At the LDA level, Ta₄TiCN₄ (No. 156) (remark: doubtful: it includes the strain energy of another functional's geometry) shows an E_f of -1.33 eV atom⁻¹.
At the PET-OMAD-S (machine-learned potential) level, LaAg₂Al₂ (No. 139) (under 3 GPa) (remark: doubtful: it relaxed to a cell whose proportions differ from the given one's by over 8%; without LO-TO splitting) shows a highest phonon wavenumber at q = 0 (without LO–TO splitting) of 356 cm-1.
At the PBEsol level, RbAu3Ge (R3m) shows a volume of 23.9 Å^3/atom.
According to rev-vdW-DF2, TeSe₂ (No. 5) has a volume of 27.6 Å^3/atom.
According to HSE06, TiRhCuSn (No. 216) has a theoretical Eg^dir of 1.534 eV.
At the HSE06 level, Ti₃Zn₂Si (No. 123) shows a density of states within about 0.2 eV of the Fermi energy of 0.562 states/eV per atom, a G_VRH of 54.36 GPa, an aggregate Young's modulus Y (VRH) of 142.1 GPa, a C11 of 175.1 GPa, a C12 of 107.6 GPa and a C13 of 88.14 GPa.
According to r2SCAN, BaPdP (No. 194) has a density of states within about 0.2 eV of the Fermi energy of 0.592 states/eV per atom, an unscreened plasma energy averaged over polarisation directions of 4.437 eV, a ħω_p,ab of 5.377 eV, an unscreened plasma frequency along c of 1.105 eV, a direction-averaged resistivity scaling figure of merit (ρ0λ) of 17.94 10⁻¹⁶ Ω m² and a resistivity–mean free path product in the basal plane of 12.50 10⁻¹⁶ Ω m².
According to PBEsol, ZrSiS (zirconium silicon sulfide) (No. 129) has a bulk modulus B of 139 GPa. Measurements on it find a bulk modulus of 141 GPa (tetragonal PbFCl-type, high-pressure synchrotron XRD).